{"compound": "ordered Cd₀.₅Zn₀.₅Se", "space_group": "R3m", "system": "+3% isotropic strain within the (0001) plane", "method": "GGA-PBEsol", "theoretical smallest direct gap [eV]": 0.630, "experimental value": "unstrained Cd0.5Zn0.5Se (alloy, F-43m): band gap 2.1 eV (experimental value quoted from Adachi's 2009 compilation)"}
{"compound": "Hf₂TiCN₂", "space_group": "P3m1", "method": "SevenNet-l3i5 (machine-learned potential)", "elastic stiffness constant C44 [GPa]": 144.9}
{"compound": "NbBGe₂", "space_group": "R3m", "system": "under 5 GPa", "method": "GGA-PBEsol", "theoretical band gap Eg [eV]": 0.00}
{"compound": "lithium bismuthate", "space_group": "R-3c", "method": "PBE0@PBE", "theoretical smallest direct gap [eV]": 2.419, "experimental value": "LiBiO3 (Pccn): optical gap 1.7 eV (diffuse reflectance)"}
{"compound": "W₂CoPtP₂", "space_group": "Pmn2₁", "system": "-1% isotropic strain within the (001) plane", "method": "GGA-PBE", "d_max from Co to its first coordination shell [Å]": 2.183, "lattice strain Δd/d0 of the (001) planes [%]": 0.935}
{"compound": "chalcopyrite copper aluminum disulfide", "method": "GGA-PBE", "mh* (harmonic average over directions) [m_0]": 0.726, "experimental value": "hole mass 1.1 m_e (single crystal, heavy holes, topmost valence band V1, from exciton translation mass 1.0-1.3, exciton reflectivity analysis)"}
{"compound": "Pt₅TlPb", "space_group": "P4/mmm", "method": "r²SCAN", "electronic density of states near the Fermi level (within about 0.2 eV) [states/eV per atom]": 0.415}
{"compound": "ZrSnS₂Se₂", "system": "ultrathin sheet", "method": "r²SCAN", "remark": "doubtful", "CBM depth below vacuum [eV]": 6.25}
{"compound": "Hf₃Al₃C₅", "space_group": "P6₃/mmc", "system": "-1% isotropic strain within the (10-10) plane", "method": "r²SCAN", "mean atomic volume [Å³ per atom]": 11.6}
{"compound": "AlN", "system": "sheet", "method": "GGA-PBEsol", "CBM depth below vacuum [eV]": 2.44}
{"compound": "Cu7Co", "space_group": "Pmmm", "method": "PET-OMat-S (machine-learned potential)", "mean atomic volume [Å³ per atom]": 11.7}
{"compound": "gadolinium oxyselenide", "space_group": "P-3m1", "method": "SevenNet-l3i5+D3(BJ) (machine-learned potential)", "remark": "without LO-TO splitting", "highest phonon wavenumber at q = 0 (without LO–TO splitting) [1/cm]": 412}